First-principles data

At the HISS level, the (010) face of zinc tungstate (P2₁/c) (7.0 Å film) (remark: doubtful: the cells may differ in a second way, such as a distortion that only some of them made, so their differences needn't come from the stated change) shows a computed bandgap energy of 4.3 eV.
According to EV93, the (101) face of Ga₂Ti₂Mg (P4/mbm) (9.2 Å film) has a computed bandgap energy of 0.0 eV.
According to HSE12s, Pt₃PdCo₈Ni₄ (P3m1) has a computed bandgap energy of 0.0 eV.
At the r²SCAN level, the (110) surface of SnGe3 (I-42d) (8.3 Å film, hydrogen-capped) shows a computed bandgap energy of 1.1 eV.
At the HSE12s level, Ir4CoAl5 (P4/mmm) shows a computed bandgap energy of 0.0 eV.
According to HSEsol, the (11-20) face of rhombohedral NiLaO₃ (10.8 Å film) has a computed bandgap energy of 0.0 eV. Experiment gives bulk NiLaO3 (R-3c) a band gap of 0 eV (a metal, no gap).
According to optPBE-vdW, IrPTe (P2₁/c) has a computed bandgap energy of 0.5 eV.
According to GGA-PBEsol, the (100) face of CdPb₃S₄ (Imm2) (6.1 Å film) has a computed bandgap energy of 0.3 eV.
At the r²SCAN level, the (100) face of Ni₂CoV₂Si₄ (I4mm) (7.5 Å film) shows a computed bandgap energy of 0.0 eV.
At the HSEsol level, a nanosheet of MoWSTe₃ (P2₁/m) (2 layers) shows a computed bandgap energy of 1.2 eV.
At the r²SCAN level, IrBaS₂ (Cmcm) shows a computed bandgap energy of 0.0 eV.
At the GGA-PBEsol level, the (001) face of SnAuSb (Pbca) (13.1 Å film) shows a computed bandgap energy of 0.0 eV.
According to HSE06, the (100) face of Cd₄PbTe₅ (Imm2) (4.6 Å film) has a computed bandgap energy of 2.7 eV.
According to HSE06, MoPt2S5Te (Cm) has a computed bandgap energy of 0.8 eV.
At the HSE06 level, the (110) face of Bi₂Ni₂ZrMg (I-42d) (10.9 Å film) shows a computed bandgap energy of 0.2 eV.
According to M06-2X, CuAgIn4As2Te4 (C222) has a computed bandgap energy of 3.0 eV.
At the LDA level, the (100) face of Pd₃Se₂ (Cmcm) (3.6 Å film) shows a computed bandgap energy of 0.0 eV.
According to HSE06, AlIn₂N₂P (Imm2) has a computed bandgap energy of 0.0 eV.
At the GGA-PBEsol level, CuZnNa₂F₆ (Amm2) shows a computed bandgap energy of 0.0 eV.
According to HISS, the (10-10) face of MnSrCs₂Br₆ (P-3m1) (6.7 Å film) has a computed bandgap energy of 5.3 eV.
According to HSE06, Zn₃Se₂Te (I-4m2) has a computed bandgap energy of 2.0 eV.
At the LDA level, the (10-10) face of ScCaSe₂ (R-3m) (5.7 Å film) shows a computed bandgap energy of 0.0 eV.
According to GGA-PBEsol, the (11-20) face of NiCoRhIr (R3m) (7.9 Å film) has a computed bandgap energy of 0.0 eV.
According to HSE06, the (100) face of Zn₄MgSe₅ (I-4) (4.5 Å film) has a computed bandgap energy of 3.0 eV.